Simulation summary

When ordered Mg0.625Hg0.375 (space group P63/mcm) is calculated with DFT-r2SCAN, the electrical resistivity at 300 K is 13.8 uOhm cm. When silver tin phosphide (AgSn2P3) (space group Cmc21) is calculated with r²SCAN with the gap of HSE06, with independent particles, the k (film, λ = 365 nm) is 1.86 and the real part of the film's complex refractive index at 365 nm is 3.48. Measurements on Ga2GeN4Zn (alloy, P63mc) find a band gap of 3.02 eV. When Ga2GeN4Zn (space group I-42m) is calculated with DD-r²SCANH with spin-orbit coupling, the calculated energy gap is 3.38 eV. We ran DFT-r2SCAN on zinc beryllium telluride (ZnBe4Te5) (space group R3m) and found that its formation energy per atom is -0.47 eV per atom. We ran DFT-r2SCAN on AgAl4Ba4O15Y3 (space group P63mc) and found that its formation energy per atom is -3.22 eV per atom. When HgAl2GeAs4 (space group I-42m) is calculated with DFT-r2SCAN, the bulk elastic modulus is 69 GPa. When Tl4Al3Ge3O12I (space group P-43n) (temperature: 300) is calculated with Boltzmann equation in PET-MAD, on a structure that the potential relaxed and DFT didn't, the MLIP-BTE ⟨κ_lat⟩ at 300 K is 0.85 W/m·K, the lattice thermal conductivity (LTC) along the highest-LTC direction, MLFF-based BTE, 300 K is 0.85 W/m·K, the smallest principal value of the MLIP-based BTE lattice thermal conductivity tensor at 300 K is 0.85 W/m·K, the anisotropy factor κ_lat(max)/κ_lat(min) at T = 300 K from the BTE with MLIP force constants is 1.00, the mean lattice contribution to the thermal conductivity at 300 K with all elements monoisotopic (Boltzmann equation, machine-learnt potential) is 0.85 W/m·K and the mode-averaged relative phonon linewidth ⟨Γ/ω⟩ (MLFF + BTE, 300 K) is 5.58 %. In the lab, WS2 (R3m) shows a volume of 17.74 Å³/atom (diffraction). We ran r²SCAN+rVV10 on WS2 (tungsten disulfide) (space group P31m) and found that its volume is 18.5 Å³ per atom. When SnSb2Te4 (space group R-3m) (temperature: 300) is calculated with r²SCAN+rVV10, the maximum directional lattice thermal conductivity at 300 K from the Boltzmann transport equation with r2SCAN is 1.48 W/m·K, the r2SCAN-BTE orientationally averaged lattice thermal conductivity at 300 K in the isotopically pure limit is 1.19 W/m·K, the Γ_4ph/Γ_total of heat-carrying phonons at 300 K (r2SCAN, BTE) is 11.9 % and the phonon mean-free-path at a normalised accumulated thermal conductivity of 0.5 at 300 K (Peierls–Boltzmann equation, r²SCAN) is 7.7 nm. We ran DFT-r2SCAN on Y2S3 (space group Immm) and found that its net spin moment is 0.00 μB/atom. When rubidium potassium mercury germanide (RbKHgGe) (space group Ama2) is calculated with r²SCAN+rVV10, the volume is 34.3 Å³ per atom. We ran r²SCAN+D4 on the (0001) facet of platinum telluride (PtTe) (space group R-3m) and found that its vacuum work function is 4.70 eV. When the (0001) facet of CuGeIr3NaSb2SnTa3 (space group R3m) is calculated with DFT-r2SCAN (remark: may be polar), the surface energy γ is 0.64 J m-2. We ran r²SCAN+rVV10 on GeTe2Tl (space group P21/c) and found that its formation energy per atom is -0.17 eV per atom. We ran DFT-r2SCAN on AgGeO5Ta (space group C2/c) and found that its density is 6.97 g/cm3, its energy above the convex hull of competing phases is 9 meV atom⁻¹ and its atomisation energy per atom is 5.68 eV per atom. When Ca2Ga2O8Te (space group C2/m) is calculated with DFT-r2SCAN, the density is 4.81 g/cm3, the energy above the convex hull of competing phases is 49 meV atom⁻¹ and the atomisation energy per atom is 4.90 eV per atom.